Computed values

crystal, space group, system, method, result, experiment
Al8Fe4La, No. 139, -, GGA-PBEsol, unit-cell parameter a 8.752 Å; cell parameter along the c axis 4.992 Å; D_calc 5.021 g/cc; mean nearest-neighbor separation 2.592 Å; minimum first-shell coordination distance d_min of La 3.003 Å; longest La bond length in the first coordination shell 3.336 Å, "a = 8.82 Å (ThMn12 type, X-ray diffraction)"
W2Pt4Ni3, C2/m, +1.2% uniaxial strain along [100], r²SCAN, unit-cell parameter a 8.715 Å; cell length b 3.762 Å; cell parameter along the c axis 7.995 Å; D_calc 17.77 g/cc; mean nearest-neighbor separation 2.602 Å; minimum first-shell coordination distance d_min of Pt 2.588 Å, -
SrS3, Aea2, -, HSE, unit-cell parameter a 6.985 Å; cell length b 8.078 Å; cell parameter along the c axis 7.210 Å; D_calc 3.001 g/cc; mean nearest-neighbor separation 2.295 Å; minimum first-shell coordination distance d_min of Sr 3.008 Å, -
Mn2Fe5Al, I4/mmm, -, GGA-PBEsol, unit-cell parameter a 3.864 Å; cell parameter along the c axis 11.61 Å; D_calc 7.971 g/cc; mean nearest-neighbor separation 2.389 Å, -
FeMnK2F7, No. 74, -, PBE+U, unit-cell parameter a 7.770 Å; cell length b 10.93 Å; cell parameter along the c axis 8.168 Å, -
Ag3Rb2CsAs2, No. 166, -, HSE, unit-cell parameter a 6.329 Å; cell parameter along the c axis 21.98 Å; D_calc 5.078 g/cc; mean nearest-neighbor separation 2.977 Å; minimum first-shell coordination distance d_min of As 2.550 Å; longest As bond length in the first coordination shell 2.550 Å, -
trirutile-type Bi2MgO6, -, -1% biaxial strain parallel to (001), r²SCAN, unit-cell parameter a 4.798 Å; cell parameter along the c axis 9.847 Å; D_calc 7.887 g/cc; mean nearest-neighbor separation 2.074 Å; minimum first-shell coordination distance d_min of Bi 2.093 Å; longest Bi bond length in the first coordination shell 2.117 Å, "unstrained Bi2MgO6 (trirutile, P42/mnm): a = 4.826, c = 9.719 Å (X-ray diffraction)"
Ca4Mg4Si3Ge, I4mm, +1% biaxial strain in the (001) plane, HSE, unit-cell parameter a 6.265 Å; cell parameter along the c axis 14.53 Å; D_calc 2.413 g/cc; mean nearest-neighbor separation 2.876 Å; minimum first-shell coordination distance d_min of Mg 2.768 Å; longest Mg bond length in the first coordination shell 3.351 Å, -
AlCu2Ti, No. 123, -, r²SCAN, unit-cell parameter a 2.858 Å; cell parameter along the c axis 6.633 Å; D_calc 6.191 g/cc; mean nearest-neighbor separation 2.573 Å, -
Pt3Si, No. 12, -1% biaxial strain parallel to (100), r²SCAN, unit-cell parameter a 7.703 Å; cell length b 7.782 Å; cell parameter along the c axis 5.335 Å; D_calc 17.25 g/cc; mean nearest-neighbor separation 2.377 Å; minimum first-shell coordination distance d_min of Si 2.333 Å, "Pt3Si (C2/m): a = 7.724, b = 7.767, c = 5.39 Å (on the paper's own axes); unstrained Pt3Si (α, low-temperature, GePt3 type, C2/m): density 17.56 g/cm³"
Sn4Ir3, No. 12, [100] axis strained uniaxially by -3.6%, GGA-PBEsol, unit-cell parameter a 12.03 Å; cell length b 4.237 Å; cell parameter along the c axis 5.575 Å; D_calc 12.75 g/cc; mean nearest-neighbor separation 2.650 Å; minimum first-shell coordination distance d_min of Sn 2.596 Å, -
SnTa2O6, No. 12, -, r²SCAN, unit-cell parameter a 10.02 Å; cell length b 3.853 Å; cell parameter along the c axis 7.477 Å; D_calc 7.320 g/cc; mean nearest-neighbor separation 1.949 Å; lattice parameter β (conventional cell) 114.9 °, -